| Crystal | Space group | System | Functional | Remark | Result | measured |
|---|---|---|---|---|---|---|
| Ta5Zr | Cmmm | - | HSE12s | - | electronic DOS in a window of about ±0.2 eV centered on the Fermi energy 1.145 states/eV per atom | - |
| RbLiI2 | Cmcm | - | r2SCAN | - | direction-averaged optical dielectric constant 2.901; directionally averaged long-wavelength refractive index 1.703 | - |
| CuGaS4Zn2 | I-4 | - | PET-OMAD-S (machine-learned potential) | without LO-TO splitting | highest phonon wavenumber at q = 0 (without LO–TO splitting) 352 1/cm | - |
| ordered CsVBr2.5Cl0.5 | Amm2 | - | HSE06 | not the ground state; without LO-TO splitting | highest phonon wavenumber at q = 0 (without LO–TO splitting) 284 1/cm | - |
| InRu2Ta | Fm-3m | - | PBEsol | - | min. optical phonon freq. at Γ (imag. as negative) 139.5 1/cm | - |
| AlCa3FO4 | I4/mcm | - | r2SCAN | - | V/N 12.1 Å3/atom | - |
| ordered In0.2Al0.8P | R3m | - | SOGGA | - | ΔH_f -0.40 eV per atom | - |
| Cl5Cs2ISn | I4mm | - | PBEsol | - | harmonic mean of the directional hole effective masses 1.020 m_e; Voigt–Reuss–Hill shear modulus 5.89 GPa; E_Hill 14.92 GPa; single-crystal elastic constant C11 19.24 GPa; single-crystal elastic constant C12 5.65 GPa | - |
| AsIn2PSe6Te2 | P1 | - | HSE06 | - | calculated E_g (direct) 1.480 eV | - |
| silver aluminium sulfide (AgAlS2) | P3m1 | under biaxial strain of -2.4% in the (11-20) plane, other dimensions fixed | PET-OMAD-S+D3(BJ) (machine-learned potential) | - | energy relative to the unstrained structure 16.23 meV per atom; average in-plane normal stress (+ tensile, − compressive) -6.609 GPa | - |
| Ag3SSe3Ta | R3m | biaxial ε_∥ = -1.5%, (0001) plane | HSE06+BSE | - | exciton binding energy (lowest direct state) 0.614 eV; energy of the first bright exciton 2.521 eV | - |
| ordered Mg0.25Cd0.75S0.25Te0.75 | Pm | - | r2SCAN | - | calculated bandgap 0.94 eV | - |
| lithium hexafluorotitanate (Li2TiF6) | P-31m | - | PET-MAD-S 1.6+D3(BJ) (machine-learned potential) | - | single-crystal elastic constant C44 53.69 GPa; Poisson's ratio (Hill) 0.223; longitudinal wave speed c_L in a polycrystal 6.260 km/s; aggregate shear-wave velocity V_S 3.737 km/s; Debye temperature Θ_D from the average sound velocity 574.2 K | - |
| Sc6Pt4AlGa | C2/m | - | PBEsol | - | K_0 118 GPa | - |
| BaGePdSi2 | I4mm | - | PBEsol | - | single-crystal elastic constant C33 139.4 GPa; single-crystal elastic constant C44 56.86 GPa; Poisson's ratio (Hill) 0.259; longitudinal wave speed c_L in a polycrystal 4.941 km/s; aggregate shear-wave velocity V_S 2.817 km/s; Debye temperature Θ_D from the average sound velocity 343.8 K | - |
| KAlSiO4 | I-4 | +3.6% biaxial strain in the (110) plane | MACE-MPA-0 (machine-learned potential) | - | V/N 16.7 Å3/atom | unstrained KAlSiO4 (P63): volume = 14.35 Å³/atom (diffraction) |
| N5Nb4 | I4/m | biaxial ε_∥ = -1.6%, (001) plane | TASK | - | electronic DOS in a window of about ±0.2 eV centered on the Fermi energy 0.170 states/eV per atom | - |
| PSc2Se | P63/mmc | - | MACE-MPA-0 (machine-learned potential) | without LO-TO splitting | highest phonon wavenumber at q = 0 (without LO–TO splitting) 311 1/cm | - |
| MoWN | Pmmn | - | PBEsol | - | electronic DOS in a window of about ±0.4 eV centered on the Fermi energy 0.361 states/eV per atom; ω_max(Γ) of the simulation cell 592.6 1/cm; mixing enthalpy with respect to Pmmn Mo2N and Pmmn W2N 8.318 meV per atom | - |
| ordered Sc0.75In0.25N | Pm-3m | P = 6 GPa | GW (G₀W₀@HSE06) | - | calculated E_g (direct) 1.626 eV | - |
| Mo5Ti3 | Amm2 | - | PBEsol | - | Debye temperature Θ_D from the average sound velocity 347.1 K | - |
| Zr3Sc3Ru2Pd4 | I4/mmm | - | r2SCAN | - | V/N 17.8 Å3/atom | - |
| Li2AlH5 | P4/mmm | - | LDA | - | harmonic mean of the directional hole effective masses 0.710 m_e | - |
| Ca2InSn | P4/mmm | - | LDA | - | ΔH_f -0.68 eV per atom | - |